Computed values

We ran r²SCAN on LaBiTe (P4/nmm) and found that its bulk modulus B is 54 GPa.

We ran r²SCAN on ThRhSn (P-62m) and found that its bulk modulus B is 129 GPa.

We ran GGA-PBEsol on tetragonal Cu₅Ni₄ (#139) and found that its bulk modulus B is 195 GPa.

When ilmenite-type TiCoO₃ is calculated with r2SCAN+U, the bulk modulus B is 194 GPa.

We ran r2SCAN+rVV10 on tetragonal SrN₂ (#139) and found that its bulk modulus B is 78 GPa. In the lab, it shows a bulk modulus of 78 GPa (298 K, synchrotron powder XRD in a diamond-anvil cell).

When orthorhombic AlPt₂Ca₂ (#43) is calculated with r²SCAN, the bulk modulus B is 78 GPa.

We ran r²SCAN on Hg2BeTe3 (Cmc21) and found that its bulk modulus B is 45 GPa.

When hexagonal AlPdTh (#189) is calculated with r²SCAN, the bulk modulus B is 111 GPa.

When Nb3Mo7 (C2/m) is calculated with r2SCAN+rVV10, the bulk modulus B is 248 GPa.

When monoclinic CuZr₂As (#11) is calculated with r²SCAN, the bulk modulus B is 142 GPa.

When bcc V is calculated with r²SCAN, the bulk modulus B is 194 GPa. Measurements on it find a bulk modulus of 151 GPa (polycrystal, 295 K, ultrasonic interferometry).

We ran r²SCAN on Hf4TiC5 (I4/m) and found that its bulk modulus B is 246 GPa.

We ran r²SCAN on Ta4CN (P-3m1) and found that its bulk modulus B is 281 GPa.

We ran r2SCAN+U+rVV10 on Magnéli phase V₅O₉ (#2) and found that its bulk modulus B is 200 GPa.

We ran GGA-PBEsol on UN (Fm-3m) and found that its bulk modulus B is 241 GPa. In experiments on it, the bulk modulus is 203 GPa.

We ran r²SCAN on hexagonal Hf₂YB₆ (#191) and found that its bulk modulus B is 223 GPa.